Calculated properties

At the DFT-PBEsol level, La2PtSe in R-3m (remark: without LO-TO splitting) shows a highest-frequency Γ mode without LO–TO splitting of 152 cm⁻¹. At the CHGNet 0.3.0 (machine-learned potential) level, SrAlO3 in Pm-3m (under +3% shear between [110] and [001]) (remark: without LO-TO splitting) shows a highest-frequency Γ mode without LO–TO splitting of 557 cm⁻¹. At the MACE-MPA-0 (machine-learned potential) level, Nb3Co4Zn in R-3m (on the lattice of Cr3Co4Zn) (remark: without LO-TO splitting) shows a highest-frequency Γ mode without LO–TO splitting of 291 cm⁻¹. At the DFT-PBEsol level, In6GaAlP8 in R3m (remark: without LO-TO splitting) shows a highest-frequency Γ mode without LO–TO splitting of 437 cm⁻¹. At the DFT-PBEsol level, Pt3Sn2S2 in R-3m (remark: without LO-TO splitting) shows a highest-frequency Γ mode without LO–TO splitting of 387 cm⁻¹. According to PET-OMAD-S (machine-learned potential), PtAu in R-3m (on the lattice of PtPd) (remark: without LO-TO splitting) has a highest-frequency Γ mode without LO–TO splitting of 221 cm⁻¹. At the DFT-r2SCAN level, Mg6PbO8 in Fm-3m (remark: without LO-TO splitting) shows a highest-frequency Γ mode without LO–TO splitting of 601 cm⁻¹. At the DFT-r2SCAN level, Ca4Cd2SbAsBi2 in Cm (remark: without LO-TO splitting) shows a highest-frequency Γ mode without LO–TO splitting of 233 cm⁻¹. At the DFT-PBEsol level, ZrCoBi in F-43m (under uniaxial strain of +2% in the [110] direction) (remark: without LO-TO splitting) shows a highest-frequency Γ mode without LO–TO splitting of 224 cm⁻¹. According to DFT-PBEsol, LaLuPS in R3m (remark: without LO-TO splitting) has a highest-frequency Γ mode without LO–TO splitting of 310 cm⁻¹. At the DFT (LDA) level, AlB2-type niobium diboride in P6/mmm (remark: without LO-TO splitting) shows a highest-frequency Γ mode without LO–TO splitting of 814 cm⁻¹. In the lab, unstrained GdAsO4 (I41/amd) shows a highest zone-centre phonon of 887 cm⁻¹ (polarised Raman). According to DFT-HSE06, gadolinium(III) arsenate in I41/amd (under +1.12% shear between [110] and [001]) (remark: without LO-TO splitting) has a highest-frequency Γ mode without LO–TO splitting of 894 cm⁻¹.